Computed values

Compound, Symmetry, System, experimental value, Theory, Remark, Result
PZT 50/50, I4mm, "point defect F_O (site 2 of 3), 16.7% F", -, LAK, -, net spin moment of the cell 0.991 μB; largest spin moment on one atom 0.810 μB
CrB-type ZrNi, -, -, "a = 3.268, b = 9.937, c = 4.101 Å (diffraction, on the paper's own axes)", PBEsol, -, lattice constant a 3.255 Å; lattice constant b 9.863 Å; lattice constant c 4.019 Å; density 7.719 g/cm³; mean distance to the nearest neighbour 2.617 Å; shortest distance between two atoms 2.590 Å
PtSeTe, P3m1, -, -, PBEsol, -, density of states within about 0.4 eV of the Fermi level 0.325 states/eV per atom
TiGeO4, Cmmm, -, -, r2SCAN, -, volume 9.9 Å³ per atom
(001)-oriented rock-salt lead selenide surface, -, 18.3 Å film, -, PW91, -, ionization potential 4.57 eV
VNiSi, F-43m, "(110) surface, 5.8 Å film", -, PBE, doubtful, density of states within about 0.2 eV of the Fermi level 0.579 states/eV per atom; spin polarisation near the Fermi level -3.78 %
niobium disulfide, P63/mmc, "2D sheet, 1 layer", -, LDA, -, work function 6.31 eV
(10-10)-oriented WMoN2 surface, P-3m1, 4.9 Å film, -, LDA, doubtful: it includes the strain energy of another functional's geometry, surface energy 2.37 J/m²
PbSnSTe, R3m, -, -, PBEsol, -, lattice constant a 4.301 Å; lattice constant c 20.98 Å; density 7.199 g/cm³; mean distance to the nearest neighbour 2.968 Å; mean distance from Te to its 6 nearest neighbours 3.150 Å
(10-10)-oriented 4H-zinc sulfide surface, -, 6.7 Å film, ZnS (phase not stated): ionisation energy = 7.5 eV (photothreshold), r2SCAN, -, ionization potential 6.19 eV
Fe3CoNi2Sn6, Cmmm, -, -, PBE, -, density of states within about 0.4 eV of the Fermi level 0.709 states/eV per atom; spin polarisation near the Fermi level -10.29 %; largest spin moment on one atom 2.179 μB; energy of mixing from FeCoSn2 and FeNiSn2 in the P6/mmm structure -2.518 meV/atom
ZnSiPAs, R3m, "neutral point defect As_Zn, 28-atom cell", -, revPBE+D3(BJ), -, density of states within about 0.4 eV of the Fermi level 0.168 states/eV per atom
YHg, Pm-3m, "(110) surface, 13.0 Å film", -, r2SCAN, -, surface energy 1.00 J/m²
zinc oxide, -, -, band gap = 3.3 eV (hexagonal), HSE06@PBE, -, calculated smallest direct gap 2.581 eV
silver chromium diselenide, R3m, "point defect S_Se (6-fold site), 1 in 14", -, PBE, -, lattice constant a 3.737 Å; lattice constant c 21.02 Å; mean distance from the doped site to its 6 nearest neighbours 2.550 Å; change in volume per atom -1.234 %
(110)-oriented Na2LiGaAs2 surface, Cmce, 9.2 Å film, -, PBE+D3, doubtful: it includes the strain energy of another functional's geometry, surface energy 0.76 J/m²
ScInGa2N4, Pm, -, -, PBEsol, -, mean distance from In to its 4 nearest neighbours 2.142 Å; mean distance from Sc to its 4 nearest neighbours 2.083 Å
(100)-oriented LaBC surface, I4mm, 6.0 Å film, -, LDA+SOC, -, density of states within about 0.2 eV of the Fermi level 0.576 states/eV per atom
FePtNi, P3m1, "Co substituting for Fe, under -1% of biaxial strain in the (0001) plane, 25% Co", -, PBE, -, density of states within about 0.4 eV of the Fermi level 0.964 states/eV per atom; spin polarisation near the Fermi level -58.40 %; net spin moment of the cell 14.04 μB; largest spin moment on one atom 2.864 μB
cadmoselite (cadmium selenide), -, -, formation enthalpy = -136.4 kJ/mol, r2SCAN, doubtful: it includes the strain energy of another functional's geometry, formation energy -0.75 eV per atom
GeCSi6, Cm, -, -, RPBE, -, calculated band gap 0.00 eV
Mn2Fe3, C2/m, -, "Mn2Fe3 (alloy, Fm-3m): bulk modulus = 123 GPa (293 K, ultrasonic pulse-echo overlap)", MEAM (force field), -, bulk modulus 150 GPa
W3MoSi8, P2/m, "neutral point defect W_Si (site 3 of 4), 24-atom cell", -, rev-vdW-DF2, -, density of states within about 0.4 eV of the Fermi level 0.330 states/eV per atom
WMo2CrN4, P-3m1, -, -, PET-OMat-S (machine-learned potential), -, volume 9.7 Å³ per atom
rock-salt YBi, Fm-3m, "(001) surface, 9.4 Å film", -, r2SCAN, -, work function 3.68 eV
InSi9C10, Pm, close pair, -, PBE, -, shortest distance between the two In atoms 3.119 Å
zinc, -, "(0001)-cut slab, about 7 Å thick", -, PBE, -, density of states within about 0.2 eV of the Fermi level 0.204 states/eV per atom
α-cadmium indium selenide, -, "point defect Ga_Cd, 1 in 4", -, PBEsol, -, lattice constant a 5.839 Å; lattice constant c 5.791 Å; mean distance from the doped site to its 4 nearest neighbours 2.447 Å; change in volume per atom -0.226 %
HfZr5N6, P2/m, -, -, PBE, -, density of states within about 0.4 eV of the Fermi level 0.314 states/eV per atom
(11-20)-oriented Zr2AlC MAX phase surface, P63/mmc, 4.9 Å film, -, PBEsol, -, density of states within about 0.2 eV of the Fermi level 0.780 states/eV per atom
NaBiTe2, R3m, -, -, PBE0@PBE, -, calculated band gap 1.91 eV
Sn3CGe2, P3m1, "Al substituting for Sn (next to 4 Ge), 1 in 12", -, optB88-vdW, -, density of states within about 0.4 eV of the Fermi level 0.183 states/eV per atom